Computed values

Formula, Space group, System, measured, Functional, Calculated least direct gap [eV]
cubic RuSe2, Pa-3, single point on the r2SCAN geometry, -, CAM-B3LYP, 4.06
skutterudite IrSb3, -, single point on the r2SCAN geometry, -, r²SCAN0, 1.38
Sr2CaWO6, P21/c, on the r2SCAN structure, "band gap = 3.51 eV (double perovskite, powder, optical gap quoted from earlier work)", r²SCANh, 4.45
2H-S2Sn, -, -, smallest direct gap = 2.88 eV (optical measurement), DFT-r2SCAN, 2.19
monoclinic BiO12P3Pb3, Cc, single point on the r2SCAN geometry, -, HISS, 5.72
cubic BaO3Sn, Pm-3m, single point on the r2SCAN geometry, "smallest direct gap = 3.1 eV (cubic perovskite, single crystal, optical transmission)", LC-ωPBE, 8.46
orthorhombic LaO3Rh, Pnma, -, "band gap = 1.6 eV (perovskite, approximate value)", r²SCAN0, 3.22
tetragonal OSTh, P4/nmm, single point on the r2SCAN geometry, "optical gap = 2.22 eV (at an unstated temperature, by optical absorption, on a single crystal)", B3LYP, 2.61